When Y₆ScGaN₈ [C2/m, monoclinic] is calculated with SevenNet-l3i5 (machine-learned potential), the average volume per atom is 13.8 A^3/atom. When HgZnOS [P3m1, trigonal] is calculated with MACE-MPA-0 (machine-learned potential), the average volume per atom is 19.1 A^3/atom. When WSSe [P6̄m2, hexagonal] is calculated with PET-MAD-S 1.6+D3(BJ) (machine-learned potential), the average volume per atom is 19.3 A^3/atom. We ran r2SCAN on GeSi3 [P-4m2] and found that its average volume per atom is 20.7 A^3/atom. When PtNi2 [I4/mmm] (-1.6% uniaxial strain along [110]) is calculated with PET-OMat-S (machine-learned potential), the average volume per atom is 12.5 A^3/atom. We ran MACE-MPA-0 (machine-learned potential) on Sn3Si5 [P-43m] (-2.4% uniaxial strain along [111]) and found that its average volume per atom is 25.4 A^3/atom. In the lab, Fe (Im-3m) shows a volume of 11.78 Å³/atom (diffraction). We ran LDA on Fe [I-43m] (remark: doubtful) and found that its average volume per atom is 9.9 A^3/atom. We ran MACE-MPA-0 (machine-learned potential) on ZrWO₅ [I4mm, tetragonal] and found that its average volume per atom is 20.1 A^3/atom. We ran SevenNet-l3i5 (machine-learned potential) on RbC₈ [P6/mmm, hexagonal] (+2% [0001] uniaxial strain) and found that its average volume per atom is 14.4 A^3/atom. When Sc₂Ni₂SnS [R3m, rhombohedral] (+2% (0001) biaxial strain) is calculated with PBEsol, the average volume per atom is 17.3 A^3/atom. We ran SevenNet-l3i5+D3(BJ) (machine-learned potential) on Cu₂GaAlO₄ [P3̄m1, trigonal] and found that its average volume per atom is 10.5 A^3/atom. When AlSc2N3 [P-3m1] is calculated with PBE, the average volume per atom is 10.5 A^3/atom. When SnGe₂Te₃ [I4/mmm, tetragonal] (under an applied pressure of 1.5 GPa) is calculated with PET-OMat-S (machine-learned potential), the average volume per atom is 28.2 A^3/atom. We ran SCAN on Hf₃TiO₈ [P2/m, monoclinic] (-0.5% (100) biaxial strain) and found that its average volume per atom is 11.7 A^3/atom. In the lab, ZnS (F-43m) at ambient pressure shows a volume of 19.84 Å³/atom (diffraction). When zinc-blende ZnS [F4̄3m, cubic] (under an applied pressure of 6 GPa) is calculated with PBEsol, the average volume per atom is 18.0 A^3/atom. When HfNbTi₂Si₄ [Pmmm, orthorhombic] (under an applied pressure of 4 GPa) is calculated with PBE, the average volume per atom is 15.3 A^3/atom. When Y₃AlN₄ [R3̄m, rhombohedral] is calculated with SevenNet-l3i5+D3(BJ) (machine-learned potential), the average volume per atom is 12.9 A^3/atom. We ran PBEsol on Zr₃Ge₃N₈ [P6̄, hexagonal] and found that its average volume per atom is 14.7 A^3/atom. We ran PBEsol on Mg₂GeSiO₆ [Cc, monoclinic] and found that its average volume per atom is 11.4 A^3/atom. When GeTi₂C₂Sn [P3m1, trigonal] is calculated with PET-MAD-S 1.6 (machine-learned potential), the average volume per atom is 16.7 A^3/atom. Measurements on BaAlGeH (P3m1) find a volume of 21.32 Å³/atom (300 K, diffraction). We ran r2SCAN on BaAlGeH [P3m1] and found that its average volume per atom is 21.7 A^3/atom. When Ga₃NPAs [P3m1, trigonal] (+3.6% (112̄0) biaxial strain) is calculated with PET-OMAD-S (machine-learned potential), the average volume per atom is 18.6 A^3/atom. We ran PBE on KScTi₂O₆ [I4̄2m, tetragonal] and found that its average volume per atom is 11.3 A^3/atom. In the lab, CeN (Fm-3m) shows a volume of 15.73 Å³/atom (diffraction). When B1 CeN is calculated with PBEsol, the average volume per atom is 15.5 A^3/atom.